DFT results

| Compound | Space group | System | Theory | Remark | Result | lab value |
|---|---|---|---|---|---|---|
| TaV4Mo | F-43m, #216 | Fe dopant on a vanadium site, sublattice concentration 1/16 | GGA-PBEsol | - | substitution energy E_sub -0.50 eV | - |
| LiAg2Ga | Fm-3m | (110) surface, 6.8 Å film | SevenNet-l3i5 (machine-learned potential) | - | E_surf 0.68 J/m2 | - |
| CaPd2P2 | I4/mmm | (100) surface, 6.2 Å film | GGA-PBEsol | doubtful | DOS near EF (about ±0.2 eV) 0.397 states/eV per atom | - |
| TiO2 | P6222 | - | GGA-PBE | - | average volume per atom 20.2 Å3/atom | TiO2 (P42/mnm): volume 10.41 Å³/atom (diffraction) |
| (010) Al2Se3 surface | Cc, #9 | slab thickness = 10.0 Å | PBE0@PBE | - | valence band maximum below the vacuum level 6.94 eV | - |
| (101) Ca3Cu2O4Cl2 surface | I4/mmm, #139 | slab thickness = 7.6 Å | LDA | doubtful: it includes the strain energy of another functional's geometry | E_surf 1.27 J/m2 | - |
| AsPTe3 | - | neutral Te-on-P antisite in a sheet, 30-atom cell | GGA-PBE | - | thickness t measured between outermost atomic centres 6.245 Å; mean radial displacement of the defect's first coordination shell (positive outward) 0.225 Å; largest displacement of a host atom 0.301 Å | - |
| (001) Mg2ZnO3 surface | Immm, #71 | slab thickness = 18.1 Å | HSE | - | electron affinity χ 2.58 eV | - |
| InSb | Cmcm, #63 | - | GGA-PBE | - | DOS near EF (about ±0.4 eV) 0.408 states/eV per atom | - |
| K2Y2SO3 | Pm, #6 | - | GGA-PBEsol | - | ρ_calc 3.804 g/cc; nearest-neighbor distance averaged over all atoms 2.455 Å; lattice parameter a 6.148 Å; b 3.568 Å; lattice parameter c 7.063 Å; β angle of the conventional unit cell 108.8 deg | - |
| NiAl2 | Immm, #71 | - | GGA-PBE | - | lattice parameter a 3.108 Å; b 3.263 Å; lattice parameter c 7.994 Å; ρ_calc 4.614 g/cc; nearest-neighbor distance averaged over all atoms 2.551 Å; minimum nearest-neighbour distance 2.534 Å | - |
| Ag2AuIn | F222, #22 | - | GGA-PBEsol | - | DOS near EF (about ±0.4 eV) 0.289 states/eV per atom; formation energy referenced to the I4/mmm phases of Au3In and Ag3In -32.03 meV atom⁻¹ | - |